compound	space group	system	functional	remark	result	experiment
PbSnSe₂	No. 123	-	GGA-PBEsol	-	volume 27.4 Å³/atom	-
NiCu	C2/m	-	MACE-MPA-0 (machine-learned potential)	-	volume 11.4 Å³/atom	-
YOH	P4/nmm	-	GGA-PBE	-	density 4.640 g/cm³; mean distance to the nearest neighbour 2.280 Å; lattice constant a 7.549 Å; lattice constant c 5.321 Å; mean distance from Y to its 8 nearest neighbours 2.316 Å	-
ordered W₀.₅Mo₀.₅C	No. 164	In_Mo center, with 25% indium	GGA-PBE	-	density of states within about 0.4 eV of the Fermi level 0.332 states/eV per atom	-
(112̄0)-oriented 6R-CaSi₂ surface	-	film thickness 7.8 Å	r²SCAN	-	work function 3.59 eV	-
(100)-oriented Pb₆S₃SeTe₂ surface	No. 12	film thickness 6.6 Å	r²SCAN	-	ionization potential 4.57 eV	-
(001)-oriented ordered Ge₀.₄Si₀.₆ surface	No. 12	H-terminated 5.3 Å slab	AM05	-	ionization potential 5.12 eV	-
(112̄0)-oriented hcp Rh surface	-	film thickness 8.2 Å	rev-vdW-DF2	doubtful: it includes the strain energy of another functional's geometry	surface energy 2.77 J/m2	-
Ca2Mn3O8	C2/m	-	AM05	-	largest spin moment on one atom 2.745 μB	ordered moment 2 μB (for Mn, 4 K, neutron powder diffraction)
(111)-oriented L12 Ga₃Lu surface	-	film thickness 12.2 Å	GGA-PBE	-	surface energy 0.89 J/m2	-
(101)-oriented GaNaTe₂ surface	No. 140	film thickness 7.8 Å	HSE06@PBE	-	calculated smallest direct gap 1.865 eV	-
Zn₄Se₂STe	No. 25	-	GGA-PBE	doubtful	hole mass (harmonic mean over directions) 0.458 m_e	-
(112̄0)-oriented SnGe₂Se₃ surface	No. 156	film thickness 8.0 Å	rSCAN	doubtful: it includes the strain energy of another functional's geometry	surface energy 0.14 J/m2	-
Na3As-type Na₃Sb	-	Sn_Sb center, 1-in-6 replacement	r²SCAN	-	lattice constant a 5.333 Å; lattice constant c 9.567 Å; mean distance from the doped site to its 11 nearest neighbours 3.313 Å; change in volume per atom 0.850 %	-
(110)-oriented Au surface	No. 225	film thickness 17.3 Å	GGA-PBEsol	-	calculated band gap 0.00 eV	bulk Au (Fm-3m): band gap 0 eV (a metal, no gap)
(110)-oriented cubic K₂SiF₆ surface	No. 225	film thickness 8.6 Å	DFT-LDA	-	ionization potential 8.36 eV	-